{"compound": "Sr2TiSnO6", "space_group": "I4/m", "method": "MACE-MPA-0 (machine-learned potential)", "cell volume per atom [A^3/atom]": 12.9}
{"compound": "ordered Sn0.5Ge0.125Si0.375", "space_group": "R3m", "system": "-0.5% biaxial strain in the (0001) plane", "method": "PET-OMat-S (machine-learned potential)", "cell volume per atom [A^3/atom]": 28.1}
{"compound": "vanadium nitride (V2N)", "space_group": "I4_1/amd", "method": "PW91", "remark": "doubtful: it includes the strain energy of another functional's geometry", "ΔH_f [eV/atom]": -1.01, "experimental value": "V2N (P-31m): formation enthalpy -264.5 kJ/mol (298 K)"}
{"compound": "HfGeTi2O8", "space_group": "P422", "system": "at 10 GPa", "method": "PET-OMat-S (machine-learned potential)", "cell volume per atom [A^3/atom]": 9.7}
{"compound": "GeSi2O6", "space_group": "C2", "system": "-1.5% uniaxial strain along [001]", "method": "PBE", "calculated E_g [eV]": 4.57}
{"compound": "gallium telluride (Ga7Te10)", "space_group": "R32", "system": "+2.4% uniaxial strain along [1-100]", "method": "PBEsol", "calculated E_g [eV]": 0.82}
{"compound": "In4Al2P3Sb3", "space_group": "P3m1", "method": "PET-OMat-S (machine-learned potential)", "elastic stiffness c44 [GPa]": 24.04, "Poisson's ratio from the Hill-averaged bulk and shear moduli": 0.272, "empirically predicted hardness H_V [GPa]": 4.018, "longitudinal wave speed c_L in a polycrystal [km/s]": 4.296, "transverse sound velocity v_t of the polycrystalline aggregate [km/s]": 2.404, "Θ_D (elastic) [K]": 258.7}
{"compound": "AgInBi2", "space_group": "Immm", "method": "MS2", "average DOS within approximately ±0.2 eV of the Fermi level [states/eV per atom]": 0.486, "mean Fermi velocity ⟨v_F⟩ [10⁵ m/s]": 8.757}
{"compound": "intermetallic Fe3Co3PtNi5", "space_group": "Pm", "system": "+2.4% uniaxial strain along [001]", "method": "PBEsol", "average DOS within approximately ±0.4 eV of the Fermi level [states/eV per atom]": 0.839, "spin polarisation in the vicinity of the Fermi level [%]": -46.00, "maximum atom-resolved spin moment [μB]": 2.775, "energy relative to the unstrained structure [meV/atom]": 4.030, "applied uniaxial stress (σ > 0 for tension) [GPa]": 4.992}
{"compound": "V2ZrSnH2", "space_group": "Pmm2", "method": "PET-OMat-S (machine-learned potential)", "remark": "doubtful", "cell volume per atom [A^3/atom]": 12.5}
{"compound": "MnBC", "space_group": "P-6m2", "method": "PBE", "total magnetic moment per atom [μB/atom]": 1.18}
{"compound": "AgBi2", "space_group": "P21/m", "method": "MACE-MPA-0 (machine-learned potential)", "ΔH_f [eV/atom]": 0.07}
{"compound": "indium gallium tungsten oxide (In3Ga3WO12)", "space_group": "R3", "method": "mBJ", "calculated lowest direct bandgap [eV]": 4.184}
{"compound": "rock-salt PbSe", "method": "SCAN", "cell volume per atom [A^3/atom]": 29.1, "experimental value": "volume 28.67 Å³/atom (298 K, diffraction)"}
{"compound": "ordered Ga0.25Al0.75N", "space_group": "Pm", "system": "-3% uniaxial strain along [100]", "method": "PET-MAD-S 1.6 (machine-learned potential)", "cell volume per atom [A^3/atom]": 10.5}
{"compound": "manganese nickel silicide (MnNi2Si)", "space_group": "P4_2/mmc", "method": "PET-OMat-S (machine-learned potential)", "remark": "not the ground state", "cell volume per atom [A^3/atom]": 11.6}
{"compound": "HgZn3Se2Te2", "space_group": "P3m1", "method": "PBE", "remark": "doubtful", "elastic stiffness c44 [GPa]": 16.23, "Poisson's ratio from the Hill-averaged bulk and shear moduli": 0.333, "longitudinal wave speed c_L in a polycrystal [km/s]": 3.357, "transverse sound velocity v_t of the polycrystalline aggregate [km/s]": 1.681, "Θ_D (elastic) [K]": 184.3}
{"compound": "barium strontium zirconium oxide (BaSrZr2O6)", "space_group": "Pmm2", "system": "-1% uniaxial strain along [010]", "method": "r2SCAN", "remark": "doubtful", "directional harmonic mean hole mass ⟨1/m_h*⟩⁻¹ [m₀]": 1.402}
{"compound": "BaSrZrSnO6", "space_group": "F-43m", "method": "PW91", "cell volume per atom [A^3/atom]": 14.5}
{"compound": "vanadium titanium silicide (VTiSi2)", "space_group": "Cmmm", "system": "+1.5% uniaxial strain along [001]", "method": "LDA", "remark": "doubtful", "mean Fermi velocity ⟨v_F⟩ [10⁵ m/s]": 3.272}
{"compound": "AgGaO2", "space_group": "R-3m", "system": "on the lattice of AgInO2", "method": "PET-MAD-S 1.6 (machine-learned potential)", "isotropic shear modulus μ (Hill approximation) [GPa]": 14.63, "Young's modulus (Voigt–Reuss–Hill average) [GPa]": 40.31, "elastic stiffness c11 [GPa]": 65.98, "elastic stiffness c12 [GPa]": 55.91, "elastic stiffness c13 [GPa]": 14.79, "elastic stiffness c33 [GPa]": 213.6}
{"compound": "ordered LiCl0.5I0.5", "space_group": "R-3m", "system": "-2.4% biaxial strain in the (10-10) plane", "method": "HSE06@PBE", "calculated lowest direct bandgap [eV]": 4.169}
{"compound": "titanium niobium oxide (TiNbO4)", "space_group": "I-4m2", "method": "PBE", "ΔH_f [eV/atom]": -2.80}
{"compound": "Sn2Si3", "space_group": "Cm", "system": "+2% biaxial strain in the (001) plane, other dimensions held", "method": "r2SCAN", "mean nearest-neighbour distance [Å]": 2.515, "shortest center-to-vertex distance in the Si coordination polyhedron [Å]": 2.407, "d_max from Si to its first coordination shell [Å]": 2.652}